Zr2MoAu (space group P4/mmm) / r2SCAN+SOC / density of states within about 0.2 eV of the Fermi energy 0.755 states/eV per atom / average Fermi velocity 3.866 10⁵ m/s
Mn2GaC (space group C2/m) / HSE / density of states within about 0.2 eV of the Fermi energy 0.386 states/eV per atom / spin polarization around the Fermi energy 26.39 % / maximum local spin moment 3.311 Bohr magnetons; vs measured: Mn2GaC (P63/mmc): ordered moment 1.51 μB (film, 150 nm, for Mn, 300 K, neutron diffraction)
SnSi3 (space group P2/m), on the lattice of GeSi3 / r²SCAN / density of states within about 0.2 eV of the Fermi energy 0.047 states/eV per atom
ZrZn5 (space group Cmmm) / HSE / density of states within about 0.2 eV of the Fermi energy 0.301 states/eV per atom / isotropic shear modulus μ (Hill approximation) 51.41 GPa / E_VRH 129.5 GPa / Poisson's ratio from the Hill-averaged bulk and shear moduli 0.260 / polycrystalline longitudinal elastic wave velocity v_l 4.706 km/s / v_t (polycrystal) 2.680 km/s
Zr2AgAl (space group Pmm2), in the Zr2AgIn lattice / LDA+SOC / density of states within about 0.2 eV of the Fermi energy 0.795 states/eV per atom / average Fermi velocity 2.848 10⁵ m/s
B19 TiNi (space group Pmma) / r2SCAN+SOC / density of states within about 0.2 eV of the Fermi energy 0.820 states/eV per atom
Mg2ZrN2 (space group P-3m1) / HSE / density of states within about 0.2 eV of the Fermi energy 0.202 states/eV per atom
Ba2Ta2Se2OF2 (space group I4/mmm) / LDA / density of states within about 0.2 eV of the Fermi energy 0.403 states/eV per atom